Within DFT (PBEsol), a zinc substitutional on magnesium in rhombohedral MgAg in #166 (25% Zn) is found to have a density of electronic states g(E) within roughly 0.4 eV on either side of the Fermi level of 0.316 states/eV per atom.
Within DFT (PBE), the (110) surface of Fe3CoNi2 in Pmmm (6.2 Å film) is found to have a surface energy per unit area of 2.15 J/m^2.
A (010) film of CoPtSi$_{2}$ (about 12 Å thick (on the ordered crystal's own axes)) was studied in vdW-DF-cx, where its density of electronic states g(E) within roughly 0.2 eV on either side of the Fermi level equals 0.310 states/eV per atom.
A sheet of monoclinic ordered Bi$_{2}$S$_{1.5}$Te$_{1.5}$ in #8 (1 layer) was studied in DFT-LDA, where its cleaving energy equals 0.34 J/m^2.
A neutral native molybdenum interstitial in scheelite-type PbMoO$_{4}$ (24-atom cell) was studied in r2SCAN meta-GGA, where its largest host-atom relaxation distance equals 0.431 Å.
alpha-Rh$_{2}$O$_{3}$ was studied in HSE06 hybrid DFT, where its computed E$_{g}$ (direct) equals 2.628 eV. Measurements on Rh2O3 (III, Pbca) find a band gap of 1.2 eV.
Within GFN1-xTB (tight binding), a nitrogen substitutional on oxygen (site 2 of 3) in orthorhombic NbTi$_{3}$O$_{8}$ in #65 (6.25% N) is found to have a density of electronic states g(E) within roughly 0.4 eV on either side of the Fermi level of 0.513 states/eV per atom.
Within TPSS, monoclinic Al$_{5}$InN$_{2}$P$_{4}$ in #6 (remark: doubtful: it includes the strain energy of another functional's geometry) is found to have a formation energy from the elements of -0.58 eV atom⁻¹.
The (110) surface of alpha-Sn in Fd-3m (9.4 Å film, hydrogen-capped) was studied in DFT (PBE), where its electron affinity equals 4.33 eV.
The (010) surface of SnGeSb2Te5 in Cm (6.2 Å film) was studied in DFT (PBE), where its IP equals 4.54 eV.
Within r2SCAN meta-GGA, an indium substitutional on cadmium in tetragonal SnCdSe$_{2}$ in #123 (1 in 8) is found to have a density of electronic states g(E) within roughly 0.4 eV on either side of the Fermi level of 0.191 states/eV per atom.
The (10-10) surface of ZrVC2 in R-3m (5.4 Å film) was studied in DFT (PBEsol), where its density of electronic states g(E) within roughly 0.2 eV on either side of the Fermi level equals 0.530 states/eV per atom.
A (001)-oriented surface of Si (5.4 Å film, hydrogen-capped) was studied in HSE06@PBE, where its computed bandgap equals 2.73 eV. Experimentally, bulk Si (diamond cubic, Fd-3m) has a band gap of 1.1 eV.
Within PBE+D3(BJ), a sheet of monoclinic ordered In$_{0.5}$Ga$_{0.5}$Se in #6 (1 layer) is found to have an electron affinity of 4.18 eV.
Ge substituting for In in ScInO3 in R32 (1 in 8) was studied in DFT (PBE), where its substitution energy equals 1.57 eV.
Within rev-vdW-DF2, rhombohedral TiCrCl$_{6}$ in #146 is found to have a net spin moment of 0.50 μB/atom.
orthorhombic NaLi$_{2}$S$_{3}$ in #38 was studied in r2SCAN meta-GGA (remark: doubtful: it includes the strain energy of another functional's geometry), where its formation energy from the elements equals -1.01 eV atom⁻¹.
cubic LiGaGe in #216 was studied in vdW-DF-C09, where its Hill-averaged Poisson ratio equals 0.214, its longitudinal sound speed in the polycrystalline material equals 4.789 km/s, its transverse wave speed c$_{T}$ in a polycrystalline solid equals 2.888 km/s and its Debye temperature derived from elastic moduli equals 362.1 K.
A sheet of triclinic HgSbS$_{3}$ in #2 (2 layers) was studied in HSE06@PBE, where its computed bandgap equals 1.85 eV.
A (111)-oriented surface of L12 HfIr$_{3}$ (4.5 Å film) was studied in DFT (PBEsol), where its electron work function equals 4.64 eV.
A sheet of monoclinic Sn$_{2}$Ge$_{2}$SSe$_{3}$ in #6 (2 layers) was studied in DFT-LDA, where its reciprocal of the direction-averaged inverse hole effective mass equals 0.284 m_0.
orthorhombic ordered AlSb$_{0.5}$As$_{0.5}$ in #26 was studied in DFT (PBE), where its formation energy from the elements equals -0.30 eV atom⁻¹.
Within SCAN, orthorhombic Zr$_{2}$TiWSi$_{8}$ in #21 is found to have a density of electronic states g(E) within roughly 0.4 eV on either side of the Fermi level of 0.290 states/eV per atom.
A (11$\bar{2}$0)-oriented surface of wurtzite HgSe (8.7 Å film) was studied in PET-OMAD-S (machine-learned potential), where its surface energy per unit area equals 0.15 J/m^2.